- monoclinic Mo5V (#12): DFT (PBEsol) average volume per atom 14.9 Å^3/atom
- monoclinic C7H6Cl4N2O2 (#9), under 4 GPa pressure: rVV10 average volume per atom 11.0 Å^3/atom [experimental value: C7H6Cl4N2O2 (Cc) at ambient pressure: volume 13.28 Å³/atom (295 K, diffraction)]
- rhombohedral CoCu4Ni3 (#160): DFT (PBEsol) average volume per atom 10.8 Å^3/atom
- cubic AuInPdZr (#216): rev-vdW-DF2 average volume per atom 18.6 Å^3/atom
- bcc lead, ε_[001] = +1%, uniaxial: DFT (PBEsol) average volume per atom 29.7 Å^3/atom [experimental value: unstrained Pb (Fm-3m): volume 30.32 Å³/atom (diffraction)]
- orthorhombic Ge2InTe3 (#71), biaxial ε∥ = +3%, (001) plane: r2SCAN meta-GGA average volume per atom 28.8 Å^3/atom
- orthorhombic AgO7S2Ta (#63): r2SCAN+D3(BJ) average volume per atom 13.5 Å^3/atom
- trigonal Ga5InP4Sb2 (#156): PET-OMAD-S (machine-learned potential) average volume per atom 23.6 Å^3/atom
- cubic Cu3Mo4O12Y (#204): r2SCAN meta-GGA average volume per atom 10.7 Å^3/atom
- orthorhombic CaCl8MgSr2 (#65): DFT (PBEsol) average volume per atom 28.4 Å^3/atom
- D023 MnPd3 (I4/mmm), -4.5% biaxial strain in the (001) plane: DFT (PBEsol) average volume per atom 13.9 Å^3/atom [experimental value: unstrained MnPd3 (I4/mmm): volume 14.83 Å³/atom (diffraction)]
- orthorhombic La2NiSb (#62): BEEF-vdW average volume per atom 28.1 Å^3/atom
- tetragonal CoFe3Pt4 (#139): DFT (PBEsol) (remark: not the ground state; doubtful) average volume per atom 13.3 Å^3/atom
- NbV3Se6Te2 (P3m1): r2SCAN+D3(BJ) average volume per atom 22.2 Å^3/atom
- tetragonal CdSe4Zn3 (#115): DFT (PBEsol) average volume per atom 23.8 Å^3/atom
- monoclinic AgAuS2 (#12), biaxial ε∥ = +2.25%, (010) plane: rev-vdW-DF2 average volume per atom 21.0 Å^3/atom
- CGeZr2 MAX phase: PET-OMat-S (machine-learned potential) average volume per atom 16.6 Å^3/atom
- hexagonal BiIn2Ni3 (#191), biaxial ε∥ = +0.75%, (0001) plane: MACE-MPA-0 (machine-learned potential) average volume per atom 18.3 Å^3/atom
- KNp2Te6 (Immm): DFT (PBEsol) average volume per atom 32.3 Å^3/atom
- monoclinic RbSc5Te8 (#12): r2SCAN meta-GGA average volume per atom 32.2 Å^3/atom
- tetragonal BiCu3Se4 (#121): PET-OMat-S (machine-learned potential) average volume per atom 23.9 Å^3/atom
- rhombohedral BaMgZn2 (#160): HSE06 hybrid DFT average volume per atom 28.4 Å^3/atom
- InSb (R-3m): r2SCAN meta-GGA average volume per atom 28.2 Å^3/atom [experimental value: InSb (F-43m): volume 34.12 Å³/atom (diffraction)]
- hexagonal CsNaPdSi2 (#187): HSE06 hybrid DFT average volume per atom 37.5 Å^3/atom